Simulation summary

- CrTa$_{7}$ [No. 139]: MACE-MPA-0 (machine-learned potential) Hill shear modulus 45.96 GPa, VRH-averaged elastic modulus E 128.6 GPa, single-crystal elastic constant C11 282.0 GPa, single-crystal elastic constant C12 187.9 GPa, single-crystal elastic constant C13 172.4 GPa, single-crystal elastic constant C33 282.8 GPa
- MgCd3Ga5 [Fmm2], +2.4% shear strain between [100] and [001]: r²SCAN+D3(BJ) average DOS within approximately ±0.2 eV of the Fermi level 0.346 states/eV per atom
- CO$_{2}$ [No. 136], at 2 GPa: rev-vdW-DF2 volume per atom 12.3 A^3/atom; vs lab value: CO2 (Pa-3) at ambient pressure: volume = 14.82 Å³/atom (150 K, diffraction)
- In$_{2}$SeSn [No. 25]: MACE-MPA-0 (machine-learned potential) volume per atom 33.7 A^3/atom
- AlAs$_{4}$Ga$_{5}$N$_{2}$ [No. 8], -3% uniaxial strain along [001]: LDA (remark: doubtful: the average over energy may be far from the value at the Fermi level itself, and can even change the other way) average DOS within approximately ±0.4 eV of the Fermi level 0.041 states/eV per atom
- As$_{2}$K$_{5}$Rb [No. 156]: MACE-MPA-0 (machine-learned potential) E$_{form}$ -0.32 eV/atom
- Sn$_{2}$U [No. 65]: TASK average DOS within approximately ±0.2 eV of the Fermi level 0.968 states/eV per atom, spin polarization near the Fermi level 58.53 %, maximum local spin moment 2.646 Bohr magnetons; vs lab value: ordered moment = 1.56 μB (for U, 1.5 K, neutron powder diffraction)
- HfSe$_{2}$SnTe$_{2}$ [No. 156], at 1.5 GPa: rev-vdW-DF2 theoretical bandgap energy 0.00 eV
- CaCl$_{6}$CsSb [No. 149]: optB88-vdW (remark: doubtful) hole effective mass (harmonic mean over directions) 4.841 mₑ
- Li$_{2}$ScSe$_{4}$Y [No. 10]: PBEsol E$_{form}$ -1.66 eV/atom
- Cu$_{5}$SnZn$_{4}$ [No. 123]: r²SCAN+SOC (remark: doubtful: it includes the strain energy of another functional's geometry) E$_{form}$ 0.00 eV/atom
- B$_{3}$CsS$_{5}$ [No. 1]: PBEsol electron effective mass 1.05 mₑ